Q: What does HLE17 give for B2 potassium fluoride (110) (film thickness 9.0 Å)?
A: The calculated direct gap E_g,dir is 6.160 eV.
As measured, bulk KF (Fm-3m) has a band gap of 10.5 eV.

Q: What does MS0 give for a neutral tellurium vacancy (site 2 of 2) in Y6Si2AsTe3 [P-1] (36-atom host supercell, chemical potentials taken from the elemental phases) (remark: doubtful: it includes the strain energy of another functional's geometry)?
A: The ΔE_f is 3.88 eV.

Q: What does BEEF-vdW give for the (001) surface of La2CrO6 [C2/c] (8.0 Å film)?
A: The calculated direct gap E_g,dir is 2.389 eV.
As measured, bulk La2CrO6 (C2/c) has a band gap of 2.39 eV (powder, diffuse reflectance absorption edge).

Q: What does DFT-PBEsol give for an antimony atom occupying an aluminum lattice site in tetragonal Pt3Al [P4/mbm] (site fraction 1/8)?
A: The substitution energy E_sub is 1.92 eV.

Q: What does DFT-r2SCAN give for a gold atom occupying a titanium lattice site in Ruddlesden–Popper Sr3Ti2O7 [I4/mmm] (site fraction 1/8) (remark: doubtful)?
A: The total spin moment m_s of the cell is 0.111 Bohr magnetons and the largest atomic spin magnetic moment is 0.053 Bohr magnetons.

Task: estimate the DFT-r2SCAN result for Mg2Zn3S4Se [I-4m2].
Answer: cell length a 3.916 Å and c-axis lattice parameter 27.90 Å

Task: estimate the DFT-r2SCAN result for Lu3Te2SeH3 [R32] (remark: doubtful).
Answer: electron effective mass 0.23 mₑ

Q: What does DFT-r2SCAN give for Ta2WMn (110) [P4/mmm] (film thickness 11.0 Å) (remark: doubtful: a missing or small moment may come from starting with too little spin, or none)?
A: The work function Φ is 4.77 eV.

Q: What does DFT (LDA) give for Au4GaSnSb2 (100) [I4/mmm] (film thickness 11.2 Å)?
A: The electronic density of states near the Fermi level (within about 0.2 eV) is 0.451 states/eV per atom.

Q: What does PET-OMAD-S (machine-learned potential) give for KNaCd2Sb2 [P-3m1]?
A: The isotropic shear modulus μ (Hill approximation) is 13.05 GPa, the Young's modulus (Voigt–Reuss–Hill average) is 32.96 GPa, the elastic stiffness coefficient c11 is 61.81 GPa, the elastic stiffness coefficient c12 is 21.84 GPa, the elastic stiffness coefficient c13 is 13.47 GPa and the elastic stiffness coefficient c33 is 20.95 GPa.

Task: estimate the vdW-DF2 result for Mg3ZnAl3 (10-10) [P6_3/m] (film thickness 13.7 Å) (remark: doubtful: it includes the strain energy of another functional's geometry).
Answer: surface energy 0.53 J/m2

Q: What does rev-vdW-DF2 give for a bismuth atom occupying an aluminum lattice site (next to 5 Al and 6 Cu) in eta2-AlCu (site fraction 1/15)?
A: The electronic density of states near the Fermi level (within about 0.4 eV) is 0.250 states/eV per atom.

Q: What does DFT-r2SCAN give for ThCr2Si2-type GdIr2Si2 (100) (film thickness 4.0 Å) (remark: not the ground state)?
A: The surface energy is 2.16 J/m2.

Task: estimate the DFT-r2SCAN result for a neutral fluorine interstitial in NaSr3Be3B3O9F4 [R3m] (calculated in a cell of 46 atoms).
Answer: total spin moment m_s of the cell 1 Bohr magnetons and largest atomic spin magnetic moment 0.267 Bohr magnetons

Task: estimate the DFT-r2SCAN result for Ni4Zn3Ge (100) [I4/mmm] (film thickness 5.7 Å).
Answer: surface energy 1.55 J/m2

Q: What does PET-OMat-S (machine-learned potential) give for GeSiC (100) [I-4m2] (film thickness 10.0 Å)?
A: The surface energy is 1.14 J/m2.